Calculations on SnSi3CGe3 (Cm) (ε_[001] = -1.2%, uniaxial) with PET-MAD-S 1.6 (machine-learned potential) yield a mean atomic volume of 19.5 Å^3/atom.

With PBEsol, we obtain for Ni2GeSi (Pmc21) (+0.5% biaxial strain in the (010) plane) a density of states N(E) averaged over approximately EF ± 0.2 eV of 0.271 states/eV per atom, an energy relative to the unstrained structure of 0.545 meV atom⁻¹ and an avg. in-plane stress (+ = tension) of 1.396 GPa.

With revPBE, we obtain for Ni2Ge (P63/mmc) a mean atomic volume of 12.1 Å^3/atom.

Calculations on ScInN2 (P4/mmm) (ε_[110] = -0.5%, uniaxial) with PET-MAD-S 1.6 (machine-learned potential) (remark: without LO-TO splitting) yield an ω_max(Γ) of 516 1/cm.

Calculations on Ba3Zr2SnO9 (P4/mmm) with rigid-ion Morse (force field) (remark: without LO-TO splitting) yield an ω_max(Γ) of 835 1/cm.

With PBE, we obtain for Ca2PbSnO6 (I4/m) a mean atomic volume of 14.1 Å^3/atom.

With PBEsol, we obtain for gamma-WO3 ((001) biaxial strain, ε = +1%) a d_max from O to its first coordination shell of 2.059 Å and a lattice strain perpendicular to the (001) planes of -0.633 %.

Calculations on MnFePtCo (P4mm) ((100) biaxial strain, ε = -1.2%) with PBEsol (remark: doubtful) yield a density of states N(E) averaged over approximately EF ± 0.4 eV of 0.965 states/eV per atom, a largest local spin magnetic moment μ_spin of 3.133 μ_B, an energy relative to the unstrained structure of 3.731 meV atom⁻¹ and an avg. in-plane stress (+ = tension) of -3.892 GPa.

Calculations on Ta5NbN3 (Cm) (-1% biaxial strain in the (001) plane) with LDA yield a theoretical band gap of 0.00 eV.

With PBE, we obtain for AgSbSn2O6 (R3) a volumetric mass density of 6.292 g/cm^3, an average nearest-neighbor distance of 2.097 Å, a cell parameter a of 5.560 Å and a lattice constant c of 16.65 Å.

With LDA, we obtain for Bi2Se3 (Pnma) (under an applied pressure of 1.5 GPa) a d_max from Bi to its first coordination shell of 3.265 Å and a change in cell volume of -3.149 %.

With PBEsol, we obtain for ScGaN2 (P3m1) (remark: doubtful: it includes the strain energy of another functional's geometry) a heat of formation of -1.08 eV per atom.

Calculations on NbMoS3Se (P3m1) (under an applied pressure of 3 GPa) with r²SCAN+D3(BJ) yield a mean atomic volume of 18.3 Å^3/atom.

Calculations on K3Na3Cu6As4 (Cm) ((001) biaxial strain, ε = -0.75%) with PET-OMat-S (machine-learned potential) yield an energy relative to the unstrained structure of 0.210 meV atom⁻¹ and an avg. in-plane stress (+ = tension) of -0.189 GPa.

Calculations on a sheet of SnS2 (+1.5% biaxial strain in its plane) with r2SCAN yield an EA of 5.23 eV.

With PBE, we obtain for Zr3Fe2Si3 (Cmcm) a mean atomic volume of 15.7 Å^3/atom.

Calculations on Sn3GeO8 (R-3) with PBEsol yield an incompressibility of 220 GPa.

With PBEsol, we obtain for TiMoN2 (Cc) ((100) biaxial strain, ε = -1.5%) a density of states N(E) averaged over approximately EF ± 0.4 eV of 0.403 states/eV per atom, an energy relative to the unstrained structure of 9.236 meV atom⁻¹ and an avg. in-plane stress (+ = tension) of -9.598 GPa.

With r²SCAN+D3(BJ), we obtain for SiBr4 (P21/c) ((100) biaxial strain, ε = +0.5%) a directional harmonic mean hole mass ⟨1/mh*⟩⁻¹ of 2.425 m_e, an energy relative to the unstrained structure of 0.037 meV atom⁻¹ and an avg. in-plane stress (+ = tension) of 0.080 GPa.

With r2SCAN, we obtain for ZrTiO4 (I-4m2) ((001) biaxial strain, ε = -1%) a directional harmonic mean hole mass ⟨1/mh*⟩⁻¹ of 3.041 m_e, an energy relative to the unstrained structure of 2.196 meV atom⁻¹ and an avg. in-plane stress (+ = tension) of -2.739 GPa.

With PBEsol, we obtain for Hf3TiO8 (I-42m) (at 16 GPa) a cell parameter a of 4.904 Å, a lattice constant c of 10.03 Å, a volumetric mass density of 9.792 g/cm^3, an average nearest-neighbor distance of 1.954 Å, a distance from oxygen to the closest atom in its first coordination shell of 1.844 Å and a d_max from O to its first coordination shell of 2.120 Å.

With PBE0@PBE, we obtain for orthorhombic ZnGeN2 (Pna21) a theoretical band gap of 3.61 eV. As measured, it has a band gap of 3.4 eV (beta-NaFeO2-type orthorhombic, powder, UV-vis diffuse reflectance).

Calculations on CuInSe2 (P63/mmc) with PBE yield an incompressibility of 45 GPa. Measurements on CuInSe2 (chalcopyrite, I-42d) find a bulk modulus of 53.6 GPa.

Calculations on a two-dimensional crystal of ZnHgBr4 with SCAN yield a VBM depth below vacuum of 7.08 eV.

With PBE, we obtain for Fe2Co2PtNi3 (Pmm2) (-1.6% uniaxial strain along [100]) a density of states N(E) averaged over approximately EF ± 0.2 eV of 0.751 states/eV per atom, a spin polarization P close to the Fermi level of -58.15 %, a largest local spin magnetic moment μ_spin of 2.970 μ_B, an energy relative to the unstrained structure of 1.504 meV atom⁻¹ and a σ (uniaxial, tension positive) of -2.354 GPa.

With r2SCAN, we obtain for Sn3Ge5 (Pm) (under an applied pressure of 0.5 GPa) a d_max from Sn to its first coordination shell of 2.790 Å and a change in cell volume of -0.858 %.

With PET-OMAD-S (machine-learned potential), we obtain for Pt3Sn7 (Im-3m) (remark: without LO-TO splitting) an ω_max(Γ) of 201 1/cm.

Calculations on hcp Mg (P63/mmc) (at 0.5 GPa) with RPBE yield a c-axis resistivity scaling figure of merit (ρ0λ) of 9.178 10⁻¹⁶ Ω m².

Calculations on CuCl (Fm-3m) with GW (G₀W₀@PBEsol) yield a theoretical smallest direct gap of 2.912 eV. Measurements on CuCl (F-43m) find a band gap of 3.4 eV (0 K).

Calculations on Sr2MgReO6 (Fm-3m) with PBE yield a mean atomic volume of 12.7 Å^3/atom. In experiments on Sr2MgReO6 (I4/mmm), the volume is 12.30 Å³/atom (diffraction).

With PBEsol, we obtain for Pb2SeTe (P3m1) a min. optical phonon freq. at Γ (imag. as negative) of 28.33 1/cm.

With LDA, we obtain for CrSBr (Pmmn) (ε_[001] = +1.6%, uniaxial) a magnetic moment per atom of 1.00 μB per atom. Experiment gives unstrained CrSBr (orthorhombic layered van der Waals, Pmmn) a saturation moment per atom of 0.9167 μB (single crystal, in a saturating field, magnetization).